Simulation summary

MnP-type PtGe (Pnma), (001) surface, 6.1 Å film
functional: DFT-r2SCAN
mean NN distance: 2.508 Å
slab thickness d between the centres of the outermost atoms: 5.162 Å
minimum distance between any two atoms: 2.481 Å

TiO₂ (P4₂/nmc)
functional: PET-OMat-S+D3(BJ) (machine-learned potential)
cell volume per atom: 9.9 Å^3/atom
measured: TiO2 (P42/mnm): volume = 10.41 Å³/atom (diffraction)

(010) Ga₂AlPAs₂ surface (Imm2), 18.0 Å film
functional: DFT (LDA)
calculated band-gap energy: 0.93 eV

ordered FeS₀.₅Se₀.₅ (P2₁/m), two-dimensional (2D) nanosheet, 1 layer
functional: r²SCAN+rVV10
remark: doubtful
density of states within about 0.2 eV of the Fermi energy: 0.569 states/eV per atom

HgZnSeSO₈ (Pm), fluorine substituting for oxygen (FO) (site 2 of 6), 1 in 16
functional: DFT-PBE
total spin moment ms of the cell: 0.926 μ_B
largest local spin magnetic moment μ_spin: 0.135 μ_B

MgZn5O6 (P31m)
functional: DFT-PBE
cell volume per atom: 12.4 Å^3/atom

ordered W₀.₂₅Mo₀.₇₅S₁.₅Se₀.₅ (P3m1), neutral tungsten-on-molybdenum antisite (WMo) (site 2 of 3), 36-atom cell
functional: PBE+D3(BJ)
mean radial displacement of the defect's first coordination shell (positive outward): 0.003 Å
largest host-atom relaxation distance: 0.004 Å

Cu3Zn (Pmmm)
functional: MACE-MPA-0 (machine-learned potential)
cell volume per atom: 12.5 Å^3/atom

FeSbS (P2₁/c)
functional: DFT-PBEsol
lattice parameter a: 5.974 Å
b-axis length: 5.843 Å
unit cell dimension c: 5.960 Å
mass density: 7.261 g/cc
mean NN distance: 2.293 Å
lattice parameter β (conventional cell): 112.8 degrees
measured: a = 6.049, b = 5.934, c = 6.051 Å (single crystal, single-crystal X-ray diffraction, on the paper's own axes), density = 6.72 g/cm³ (gudmundite)

3R-MoS₂, two-dimensional (2D) nanosheet, 1 layer
functional: rSCAN
electron affinity χ: 4.29 eV
measured: MoS2 (P63/mmc): electron affinity = 4 eV

(001) Fe₂CoNi surface (Cmcm), 8.1 Å film
functional: DFT-PBEsol
electron work function: 4.91 eV

ScTaB2 (Pmn21), (100) surface, 4.7 Å film
functional: DFT-PBEsol
density of states within about 0.2 eV of the Fermi energy: 0.550 states/eV per atom

(110) PbCl₂ surface (Fm3̄m), 7.3 Å film
functional: LDA (VWN)
remark: doubtful: it includes the strain energy of another functional's geometry
specific surface energy: 0.31 J m-2

Al₃Ag (Pm3̄m)
functional: DFT-PBEsol
density of states within about 0.4 eV of the Fermi energy: 0.398 states/eV per atom

(111) vacancy-ordered double perovskite Cs₂ZrI₆ surface, 20.0 Å film
functional: TPSS
remark: doubtful: it includes the strain energy of another functional's geometry
specific surface energy: 0.02 J m-2

GaSbSTe₂ (Imm2)
functional: PET-OMat-S (machine-learned potential)
highest Γ-point phonon frequency of the simulation cell: 194.6 cm-1